Computed values

HgCd2Te3 [Imm2] by PET-OMAD-S (machine-learned potential) → mean atomic volume 34 Å^3/atom
Mg2Au3Ag4 [C2/m], at 20 GPa by MS-PBEl → mean atomic volume 15 Å^3/atom
MgZn5SeTe5 [P3m1] by LDA → mean atomic volume 28 Å^3/atom
Mg2Ni2Si3 [C2/m], uniaxial strain ε = -2% along [100] by PBEsol → mean atomic volume 14 Å^3/atom
Cd6S2Se3Te [Cm], +0.8% biaxial strain in the (001) plane by LDA → mean atomic volume 28 Å^3/atom
Rh3Ni3Cu2Al8 [P4/mmm] by HSE06 → mean atomic volume 13 Å^3/atom
Zr2AgNi3In2 [P-4m2], +3% uniaxial strain along [001] by HSE06 → mean atomic volume 16 Å^3/atom
BaSrTi2O6 [P4/mmm] by PBEsol → mean atomic volume 12 Å^3/atom
Cu2TiO4 [Fd-3m] by MACE-MPA-0 (machine-learned potential) → mean atomic volume 11 Å^3/atom
Nb11Ta [Cmmm] by HSE06 → mean atomic volume 18 Å^3/atom
rock-salt GaTe [Fm-3m], +1% uniaxial strain along [110] by PET-OMat-S (machine-learned potential) → mean atomic volume 26 Å^3/atom [expt.: unstrained GaTe (C2/m): volume = 29.94 Å³/atom (diffraction)]
C5H13N3O3 [P-1], +1% biaxial strain parallel to (001) by r2SCAN+D3(BJ) → mean atomic volume 9 Å^3/atom [expt.: unstrained C5H13N3O3 (P-1): volume = 9.02 Å³/atom (120 K, diffraction)]
PbCd4S3Se2 [Imm2] by PET-MAD-S 1.6 (machine-learned potential) → mean atomic volume 29 Å^3/atom
Ga4Al4AsPSb6 [Cm], at 1.5 GPa by r2SCAN → mean atomic volume 27 Å^3/atom
BaMgAgGa [R3m], at 3 GPa by CHGNet 0.3.0 (machine-learned potential) → mean atomic volume 26 Å^3/atom
Cs4RbKP2 [P-62m] by HSE06 → mean atomic volume 43 Å^3/atom
Se2S [P1], -1.2% biaxial strain parallel to (001) by r2SCAN+D3(BJ) → mean atomic volume 29 Å^3/atom
Ni2AgCu5 [C2/m], +2% biaxial strain parallel to (010) by PET-OMat-S (machine-learned potential) → mean atomic volume 13 Å^3/atom
RhSn [Pnma], -1.2% biaxial strain parallel to (100) by r2SCAN → mean atomic volume 19 Å^3/atom [expt.: unstrained RhSn (P213): volume = 16.92 Å³/atom (diffraction)]
Mg3Y3PtCu2 [P-62m], at 4 GPa by PBEsol → mean atomic volume 20 Å^3/atom
Mg2Sc2O5 [P6_3/mmc], uniaxial strain ε = -4.5% along [1-100] by PBEsol → mean atomic volume 12 Å^3/atom
Ir2Rh4Al3Ga3 [Pmmm] by PET-OMat-S (machine-learned potential) → mean atomic volume 14 Å^3/atom
NbOBrI2 [C2/m], +1% biaxial strain parallel to (010) by rev-vdW-DF2 → mean atomic volume 30 Å^3/atom
WFeCo6 [P4/mmm] by MACE-MPA-0 (machine-learned potential) (remark: not the ground state) → mean atomic volume 11 Å^3/atom
MgZrRuRh [P-42m] by HSEsol+SOC → mean atomic volume 16 Å^3/atom
TaNbN2 [Pc] by PBEsol → mean atomic volume 11 Å^3/atom
RhCuO3 [C2/m] by PBEsol → mean atomic volume 11 Å^3/atom
Cd4HgSeTe4 [I4mm] by r2SCAN+rVV10 → mean atomic volume 27 Å^3/atom
Sr2PtAuGa12 [I4/mmm], +1% biaxial strain parallel to (100) by HISS → mean atomic volume 20 Å^3/atom
CO2 [P4_2/mnm] by PBEsol+D3(BJ)-ATM → mean atomic volume 15 Å^3/atom [expt.: CO2 (Pa-3): volume = 14.82 Å³/atom (150 K, diffraction)]
ScAuHg [P4/mmm] by PBEsol → mean atomic volume 19 Å^3/atom
PdSe [P63/mmc] by PBEsol → mean atomic volume 18 Å^3/atom [expt.: PdSe (P42/mbc): volume = 19.50 Å³/atom (153 K, diffraction)]